DFT results

1. tetragonal barium gold silver germanide Ba2AuAg3Ge4 in P-4m2: r2SCAN density 7.830 g/cm³, mean distance to the nearest neighbour 2.849 Å, lattice constant a 4.623 Å, lattice constant c 10.78 Å, mean distance from the Ge site to its first shell of neighbours 2.679 Å
2. AmBr3 in P63/m: PBEsol density 7.062 g/cm³, mean distance to the nearest neighbour 2.969 Å, lattice constant a 7.879 Å, lattice constant c 4.223 Å, mean distance from the Br site to its 11 nearest neighbours 3.376 Å; vs observed: AmBr3 (orthorhombic, Cmcm): density = 6.79 g/cm³ (298 K)
3. trigonal W3VS7Te in P3m1, spins alternating (10-10) planes: rev-vdW-DF2 density 7.090 g/cm³, mean distance to the nearest neighbour 2.426 Å
4. Cd3Zn3S4Se2 in C2/m: HSE06 density 5.755 g/cm³, mean distance to the nearest neighbour 2.539 Å, lattice constant a 17.05 Å, lattice constant b 3.703 Å, lattice constant c 7.643 Å, β of the conventional cell 101.4 °
5. CoNi7 in Fm-3m, -1.5% biaxial strain in the (001) plane: PBEsol density 9.532 g/cm³, mean distance to the nearest neighbour 2.411 Å, shortest distance from Co to its first shell of neighbours 2.411 Å, longest distance from Co to its first shell of neighbours 2.450 Å, strain normal to the (001) plane 1.685 %
6. hexagonal Cd2Cu2PAs in P-6m2: r2SCAN density 7.110 g/cm³, mean distance to the nearest neighbour 2.537 Å, lattice constant a 4.014 Å, lattice constant c 7.663 Å, mean distance from the Cd site to its 12 nearest neighbours 3.007 Å
7. monoclinic Ta2As2P in Cm: r2SCAN density 9.825 g/cm³, mean distance to the nearest neighbour 2.462 Å, lattice constant a 18.57 Å, lattice constant b 3.462 Å, lattice constant c 6.027 Å, β of the conventional cell 108.8 °
8. tetragonal hafnium tin sulfide HfSnS4 in P-4m2: r2SCAN density 5.046 g/cm³, mean distance to the nearest neighbour 2.547 Å, lattice constant a 7.326 Å, lattice constant c 10.44 Å, mean distance from the Hf site to its 6 nearest neighbours 2.551 Å
9. monoclinic Y2TiMoCSi2 in Cm, Cm order with 33% unlike pairs: r2SCAN density 5.157 g/cm³, mean distance to the nearest neighbour 2.309 Å, lattice constant a 11.14 Å, lattice constant b 11.58 Å, lattice constant c 7.154 Å, β of the conventional cell 125.3 °
10. Mg3OSe2 in Immm: r2SCAN density 4.116 g/cm³, mean distance to the nearest neighbour 2.408 Å, lattice constant a 3.495 Å, lattice constant b 5.185 Å, lattice constant c 10.99 Å, mean distance from the O site to its 6 nearest neighbours 2.366 Å
11. orthorhombic Sr4Co5Pd3Sn2Ge6 in Fmm2: r2SCAN density 7.045 g/cm³, mean distance to the nearest neighbour 2.647 Å, lattice constant a 8.719 Å, lattice constant b 8.731 Å, lattice constant c 20.28 Å, mean distance from the Co site to its first shell of neighbours 2.522 Å
12. cubic intermetallic Mn4RhPt in F-43m: r2SCAN (remark: not the ground state) density 11.67 g/cm³, mean distance to the nearest neighbour 2.483 Å, lattice constant a 6.655 Å, mean distance from the Mn site to its 6 nearest neighbours 2.353 Å
13. tetragonal intermetallic Rh5Mn in P4/mmm: PBEsol density 12.08 g/cm³, mean distance to the nearest neighbour 2.598 Å, lattice constant a 2.650 Å, lattice constant c 11.15 Å, mean distance from the Mn site to its 12 nearest neighbours 2.581 Å
14. PdNi5 in C2/m: PBEsol density 9.902 g/cm³, mean distance to the nearest neighbour 2.452 Å, lattice constant a 10.76 Å, lattice constant b 2.542 Å, lattice constant c 5.040 Å, β of the conventional cell 103.4 °
15. tetragonal intermetallic W3Ru2Ni in P4/mmm: r2SCAN density 15.81 g/cm³, mean distance to the nearest neighbour 2.692 Å, lattice constant a 2.744 Å, lattice constant c 11.33 Å, mean distance from the Ru site to its 12 nearest neighbours 2.736 Å
16. hexagonal intermetallic LaAuSn in P6_3mc: PBEsol density 9.966 g/cm³, mean distance to the nearest neighbour 2.921 Å, lattice constant a 4.752 Å, lattice constant c 7.746 Å, mean distance from the Sn site to its 3 nearest neighbours 2.820 Å; vs observed: a = 4.738, c = 7.863 Å (LiGaGe-type hexagonal, single crystal, 296 K, single-crystal XRD)
17. tetragonal intermetallic Li8Cu in I4/mmm: r2SCAN density 1.240 g/cm³, mean distance to the nearest neighbour 2.746 Å, lattice constant a 8.739 Å, lattice constant c 4.177 Å, mean distance from the Cu site to its 12 nearest neighbours 2.815 Å
18. triclinic C6H12Cl2HgN4Se3 in P-1: HSE06+D3 density 2.815 g/cm³, mean distance to the nearest neighbour 1.319 Å, lattice constant a 8.184 Å, lattice constant b 8.419 Å, lattice constant c 12.37 Å, mean distance from the Se site to its first shell of neighbours 1.828 Å
19. VMo2O8 in P-3m1: r2SCAN+rVV10 density 3.890 g/cm³, mean distance to the nearest neighbour 1.770 Å, lattice constant a 5.581 Å, lattice constant c 5.867 Å, mean distance from the V site to its 6 nearest neighbours 1.887 Å
20. tetragonal intermetallic LiMn2Rh3 in P4/mmm: r2SCAN density 8.917 g/cm³, mean distance to the nearest neighbour 2.566 Å, lattice constant a 3.002 Å, lattice constant c 8.794 Å, mean distance from the Li site to its 14 nearest neighbours 2.715 Å
21. cubic cesium strontium hydride CsSrH3 in Pm-3m, +1% uniaxial strain along [001]: PBEsol density 3.327 g/cm³, mean distance to the nearest neighbour 2.602 Å, shortest distance from Cs to its first shell of neighbours 3.391 Å, longest distance from Cs to its first shell of neighbours 3.411 Å, mean transverse strain -0.131 %
22. monoclinic hafnium tin niobium sulfide HfSn2NbS8 in C2/m: r2SCAN density 4.531 g/cm³, mean distance to the nearest neighbour 2.518 Å, lattice constant a 12.73 Å, lattice constant b 7.393 Å, lattice constant c 7.185 Å, β of the conventional cell 123.9 °
23. tetragonal intermetallic TaIrNi2 in P4/mmm: r2SCAN density 15.60 g/cm³, mean distance to the nearest neighbour 2.631 Å, lattice constant a 3.721 Å, lattice constant c 3.773 Å, mean distance from the Ir site to its 12 nearest neighbours 2.643 Å
24. rhombohedral bismuth telluride Bi2Te3 in R-3c: r2SCAN density 6.914 g/cm³, mean distance to the nearest neighbour 3.140 Å, lattice constant a 7.916 Å, lattice constant c 21.26 Å, mean distance from the Bi site to its 6 nearest neighbours 3.147 Å; vs observed: Bi2Te3 (hexagonal, R-3m): density = 7.859 g/cm³ (298 K)
25. AlB4P5 in R3m: r2SCAN density 2.829 g/cm³, mean distance to the nearest neighbour 1.996 Å, lattice constant a 3.315 Å, lattice constant c 41.65 Å, mean distance from the Al site to its 4 nearest neighbours 2.251 Å
26. Ta3Cr3Ge2 in R32: r2SCAN density 12.13 g/cm³, mean distance to the nearest neighbour 2.498 Å, lattice constant a 6.879 Å, lattice constant c 8.458 Å, mean distance from the Ta site to its 14 nearest neighbours 2.834 Å
27. BaLa2SnO6 in R-3: HSE06 density 6.204 g/cm³, mean distance to the nearest neighbour 2.200 Å, lattice constant a 6.272 Å, lattice constant c 14.85 Å, mean distance from the Ba site to its 6 nearest neighbours 2.645 Å
28. Zn7S3SeTe3 in R3m: r2SCAN density 6.138 g/cm³, mean distance to the nearest neighbour 2.644 Å, lattice constant a 3.787 Å, lattice constant c 66.39 Å, mean distance from the Zn site to its 6 nearest neighbours 2.703 Å
29. AgAlS2 in Aem2: PBEsol density 3.963 g/cm³, mean distance to the nearest neighbour 2.288 Å, lattice constant a 7.919 Å, lattice constant b 7.794 Å, lattice constant c 10.80 Å; vs observed: AgAlS2 (chalcopyrite, I-42d): density = 3.94 g/cm³
30. trigonal ZnHg2SSe2 in P3m1: r2SCAN density 8.561 g/cm³, mean distance to the nearest neighbour 2.727 Å, lattice constant a 3.886 Å, lattice constant c 9.736 Å, mean distance from the Zn site to its 6 nearest neighbours 2.644 Å
31. CrCuAl in I4mm: r2SCAN (remark: not the ground state; doubtful) density 6.392 g/cm³, mean distance to the nearest neighbour 2.553 Å, lattice constant a 2.553 Å, lattice constant c 11.36 Å, mean distance from the Cu site to its 13 nearest neighbours 2.672 Å
32. tetragonal Sr2Ag2MnO2Se2 in I4/mmm: r2SCAN density 6.273 g/cm³, mean distance to the nearest neighbour 2.523 Å, lattice constant a 4.143 Å, lattice constant c 19.61 Å, mean distance from the Mn site to its 4 nearest neighbours 2.072 Å